Computed values

Q: What does HSE06 give for KRb3NiHgO4 in Amm2?
A: The computed band-gap energy is 3.8 eV.

Task: estimate the PBE result for trigonal Ba₂ReGeO₆ in P-3m1, trigonal.
Answer: computed band-gap energy 0.0 eV

Task: estimate the PBE result for 2H-WSSe in P6₃mc, hexagonal.
Answer: computed band-gap energy 0.8 eV
When WSSe (P3m1) is measured, the optical gap is 1.84 eV (film, 1 layer, photoluminescence band centre).

Task: estimate the RPBE result for the (100) surface of tetragonal InGaTe₅ in I-4, tetragonal (7.9 Å film).
Answer: computed band-gap energy 1.3 eV